DFT results

formula  space group  case  method  remark  result  experimental value
MgZnO2  R-3m  Bi substituting for Zn, 1 in 8  r²SCAN+D4+SOC  doubtful: it includes the strain energy of another functional's geometry  substitution energy E$_{sub}$ 5.7 eV  -
Ga$_{2}$TeSe  Cm  2D sheet, number of layers: 3  PBE+D3(BJ)  doubtful  average layer-to-layer distance 5.535 angstrom  -
Ga$_{2}$TeS  P-6m2  $\mathrm{Zn_{Ga}}$ defect (next to 1 Ga and 3 Te), +1.5% biaxial strain in the (0001) plane (indexed on the ordered cell), 25% Zn doping  r²SCAN+D4  -  calculated highest occupied to lowest unoccupied eigenvalue gap 0.000 eV  -
delta-HfN  -  -  PET-OMat-S (machine-learned potential)  -  polycrystalline P-wave velocity 5.631 km s⁻¹; transverse acoustic velocity v$_{T}$ in polycrystalline form 3.140 km s⁻¹; θ$_{D}$^el 459.1 K  Debye temperature = 421 K (B1, calorimetric, computed per mole of metal atoms only, low-temperature specific heat)
rutile GeO$_{2}$  -  -  DFT (PBE)  -  calculated bandgap 1.3 eV  band gap = 4.68 eV (rutile, 10 K, optical absorption)
AsFe$_{2}$SbO$_{6}$  R3m  $\mathrm{H_{i}}^{0}$ defect, 30 atoms per supercell, pure elements as reference  DFT (PBE)  -  formation energy E$_{f}$ 1.3 eV  -
GeSi$_{4}$  R3m  $\mathrm{Si_{i}}^{0}$ defect, 30-site supercell, μ_Ge at the Ge-rich limit  WC  doubtful: it includes the strain energy of another functional's geometry  formation energy E$_{f}$ 3.4 eV  -
Mg3ZnO4  P-43m  -  rigid-ion Morse (force field)  -  V/N 12 Å^3/atom  -
ZB InAs  -  $\mathrm{Zn_{In}}$ defect, 1 out of 16  SevenNet-0 (machine-learned potential)  -  substitution energy E$_{sub}$ -0.2 eV  -
Ga3AlN4  P3m1  (11-20) surface, 6.3 Å film  rev-vdW-DF2  -  E$_{vac}$ − E$_{VBM}$ 6.1 eV  -
SrB$_{6}$(311) surface  Pm-3m  5.0-Å-thick slab  DFT (PBEsol)  -  E$_{surf}$ 2.4 J/m2  -
NiAl  -  slab model of the (110) surface, approx. thickness 12 Å, Sn instead of the outermost Al  revPBE  -  average DOS within approximately ±0.2 eV of the Fermi level 0.501 states/eV per atom  -
scheelite-type AgReO$_{4}$(001) surface  -  8.5-Å-thick slab  DFT (PBEsol)  -  E$_{surf}$ 0.2 J/m2  -
PtAu  P-6m2  (11-20) surface, 9.7 Å film  r2SCAN meta-GGA  -  E$_{vac}$ − E$_{F}$ 5.2 eV  -
Ti$_{2}$N$_{2}$ClBr  -  $\mathrm{Br_{Cl}}^{0}$ defect in a sheet, calculated in a cell of 24 atoms  DFT (PBE)  doubtful  E$_{vac}$ − E$_{VBM}$ 6.2 eV  -
ScHO$_{2}$  Cmc2$_{1}$  -  HSE06 hybrid DFT  -  calculated bandgap 6.3 eV  -
Cd6Hg2SeSTe6  R3m  -  HSE03  -  calculated bandgap 0.9 eV  -
ferroelectric orthorhombic HfO$_{2}$  -  -  DFT (PBEsol)  -  cell parameter a 5.206 angstrom; unit cell dimension b 4.997 angstrom; cell length c 5.021 angstrom; theoretical density 10.71 g/cc; ⟨d$_{NN}$⟩ 2.049 angstrom; shortest interatomic distance 2.021 angstrom  HfO2 (phase not stated): density = 10 g/cm³
WN2  Fd-3m  O substituting for N, 1 in 16  DFT (PBEsol)  -  calculated highest occupied to lowest unoccupied eigenvalue gap 0.000 eV  -
SnGeSeTe  Pmc2$_{1}$  2D sheet, 1L  rev-vdW-DF2  doubtful  EA 3.5 eV  -
CuAl7  C2/m  Si substituting for Al (site 3 of 4), under -3.6% of biaxial strain in the (001) plane ({111} on the underlying cubic axes), 14.3% Si  r2SCAN meta-GGA  -  average DOS within approximately ±0.4 eV of the Fermi level 0.333 states/eV per atom  -
AlGaP$_{2}$  Cm  -  DFT (PBEsol)  -  theoretical density 3.248 g/cc; ⟨d$_{NN}$⟩ 2.360 angstrom; cell parameter a 12.79 angstrom; unit cell dimension b 3.858 angstrom; cell length c 10.90 angstrom; conventional-cell β 115.2 deg  -
D022 VAl$_{3}$(100) surface  -  9.4-Å-thick slab  vdW-DF  -  E$_{vac}$ − E$_{F}$ 4.2 eV  -
Li$_{4}$RhH$_{4}$  I4/m  $\mathrm{Ir_{Rh}}$ defect, 1 out of 4  r2SCAN meta-GGA  -  average DOS within approximately ±0.4 eV of the Fermi level 0.126 states/eV per atom  -